We ran GGA-PBEsol on tetragonal Ga2 In1 [I4/mmm] (remark: doubtful: the k-mesh, or the interpolation on it, may be too coarse) and found that its electronic density of states near the Fermi level (within about 0.2 eV) is 0.373 states/eV per atom and its Fermi velocity averaged over the Fermi surface is 11.91 10⁵ m/s.
We ran r²SCAN on triclinic F6 In1 Pd1 [P-1] (uniaxial strain ε = +2.4% along [100]) and found that its a is 5.153 Å, its cell length b is 5.098 Å, its c is 5.596 Å, its D_calc is 5.051 g/cc, its average distance from each atom to its closest neighbor is 1.997 Å and its shortest Pd–neighbor distance in the first coordination shell is 1.968 Å.
When Ti6Co5Pd [Immm] is calculated with r²SCAN, the total magnetic moment per atom is 0.44 μ_B/atom.
When orthorhombic Al6 Cr6 Mn1 [Immm] (using the MnCr6Ga6 cell parameters) is calculated with r²SCAN, the average distance from each atom to its closest neighbor is 2.532 Å and the mean distance between the Al site and its first-shell neighbors is 2.703 Å.
We ran r²SCAN on tetragonal Cr2 Ga2 Y1 [I4/mmm] (remark: doubtful: it includes the strain energy of another functional's geometry) and found that its ΔH_f is -0.30 eV per atom.
We ran GGA-PBEsol on orthorhombic Au1 Ba1 Ce1 Te3 [Cmcm] and found that its total magnetic moment per atom is 0.17 μ_B/atom.
When PdNi2InSb [P3m1] is calculated with HISS+SOC, the electronic density of states near the Fermi level (within about 0.2 eV) is 0.354 states/eV per atom.
We ran r²SCAN on tetragonal As1 Bi1 In2 [P-4m2] and found that its G_VRH is 20.37 GPa, its aggregate Young's modulus Y (VRH) is 53.12 GPa, its elastic constant C11 is 76.81 GPa, its elastic constant C12 is 23.42 GPa, its elastic constant C13 is 35.38 GPa and its elastic constant C33 is 64.42 GPa.
When CsMnCl3 [Pm-3m] is calculated with r²SCAN, the hole effective mass m_h* harmonically averaged over directions is 1.282 m_e and the maximum local spin moment is 4.491 μB.
When tetragonal magnesium acetylide (MgC2) [P4_2/mnm] ((001) plane strained biaxially by +1.6%, remaining dimensions unchanged) is calculated with HSE06+BSE, the binding energy E_b of the lowest-energy direct exciton is 0.461 eV, the lowest optically allowed excitonic transition energy is 3.805 eV, the reflectance R at λ = 589 nm is 12.46 % and the refractive index at 589 nm is 2.091.
We ran HSE06 on rhombohedral Ag2 C1 Ta2 [R-3m] and found that its elastic constant C33 is 200.5 GPa, its elastic constant C44 is 44.22 GPa, its Poisson's ratio (Voigt–Reuss–Hill average) is 0.381, its polycrystalline longitudinal elastic wave velocity v_l is 4.011 km s⁻¹, its transverse elastic wave velocity in the polycrystal is 1.759 km s⁻¹ and its Debye temperature derived from elastic moduli is 236.7 K.
We ran PBEsol+DMFT on orthorhombic Co1 Cu2 I4 [Fmm2] ((001) plane strained biaxially by +2.25%, remaining dimensions unchanged) and found that its long-time d-shell moment in the paramagnet (maximum over sites) is 2.908 μB and its largest instantaneous d-shell magnetic moment is 2.929 μB.
When BiInSb2Te6 [Imm2] is calculated with GGA-PBEsol, the ΔH_f is -0.09 eV per atom.
When ScTiHf2Pd12 [I4/mmm] is calculated with r²SCAN, the electronic density of states near the Fermi level (within about 0.4 eV) is 0.149 states/eV per atom.
When tetragonal Al5 Cu2 [I4/mmm] (biaxially strained by -2.25% in the (100) plane) is calculated with GGA-PBEsol, the electronic density of states near the Fermi level (within about 0.2 eV) is 0.355 states/eV per atom, the E_strain is 5.526 meV atom⁻¹ and the mean in-plane normal stress in the tension-positive convention is -2.277 GPa.
When Föppl-structure lithium peroxide is calculated with GGA-PBEsol, the V/N is 8.0 Å^3/atom. Measurements on it find a volume of 8.37 Å³/atom (diffraction).
When tetragonal Al5 Cu1 Ru4 [P4/mmm] (uniaxial strain ε = -1.5% along [100]) is calculated with r²SCAN, the V/N is 13.2 Å^3/atom.
We ran HLE17 on cubic H6 Mn1 Rb3 [Fm-3m] and found that its total magnetic moment per atom is 0.40 μ_B/atom.
We ran rVV10 on monoclinic C5H12N2S [P2_1/c] and found that its lowest zone-centre optic mode frequency (negative when imaginary) is 37.57 cm^-1.
We ran OFR2 on NbV3Mo2Si2 [Pmm2] and found that its computed electronic band gap is 0.00 eV.
We ran r²SCAN on trigonal Al1 In1 P1 Sb1 [P3m1] and found that its CBM effective mass is 0.10 m_e.
When tetragonal Al4 Co5 Ti1 [P4/mmm] (uniaxial strain ε = +3% along [110]) is calculated with SevenNet-l3i5 (machine-learned potential), the E_strain is 6.452 meV atom⁻¹ and the uniaxial stress (tension positive) is 5.774 GPa.
When rhombohedral Co1 Ni7 [R-3m] is calculated with LDA, the electronic density of states near the Fermi level (within about 0.2 eV) is 1.756 states/eV per atom, the spin polarization near the Fermi level is -63.11 % and the maximum local spin moment is 1.793 μB.
We ran r²SCAN on SrCaY4O8 [Amm2] and found that its a is 11.00 Å, its cell length b is 3.333 Å, its c is 11.07 Å, its D_calc is 4.999 g/cc and its average distance from each atom to its closest neighbor is 2.266 Å.
When beta-CuCNS [R3m] (biaxially strained by -3% in the (10-10) plane) is calculated with GGA-PBEsol, the E_strain is 14.41 meV atom⁻¹ and the mean in-plane normal stress in the tension-positive convention is -4.392 GPa.
We ran GGA-PBEsol on MgCdPbSnTe4 [P2/m] and found that its V/N is 29.5 Å^3/atom.
When tetragonal Cu1 Mg1 O2 [I4mm] (using the MgSnO2 cell parameters) is calculated with LDA (VWN), the electronic density of states near the Fermi level (within about 0.2 eV) is 0.197 states/eV per atom and the Fermi velocity averaged over the Fermi surface is 6.046 10⁵ m/s.
When MgZrCu [P4/nmm] is calculated with HSE06, the elastic constant C33 is 101.9 GPa, the elastic constant C44 is 60.15 GPa, the Poisson's ratio (Voigt–Reuss–Hill average) is 0.216, the polycrystalline longitudinal elastic wave velocity v_l is 5.038 km s⁻¹, the transverse elastic wave velocity in the polycrystal is 3.033 km s⁻¹ and the Debye temperature derived from elastic moduli is 374.5 K.
When CdSbAs [P3m1] is calculated with GGA-PBEsol, the D_calc is 7.099 g/cc, the average distance from each atom to its closest neighbor is 2.815 Å, the a is 3.936 Å, the c is 5.388 Å and the ⟨d⟩ from the Cd site to its 6 NNs is 2.952 Å.
When carbon dioxide-I is calculated with r2SCAN+rVV10, the V/N is 13.2 Å^3/atom. In experiments on it, the volume is 14.82 Å³/atom (150 K, diffraction).
We ran r²SCAN on orthorhombic Ba2 Cd1 S3 [Pnma] and found that its V/N is 28.6 Å^3/atom. As measured, Ba2 Cd1 S3 (Pnma) has a volume of 27.77 Å³/atom (diffraction).
When monoclinic C28H16N2 [C2/c] (pressurized to 3 GPa) is calculated with rVV10, the maximum first-shell bond length around nitrogen is 1.347 Å and the (V − V_0)/V_0 is -12.57 %.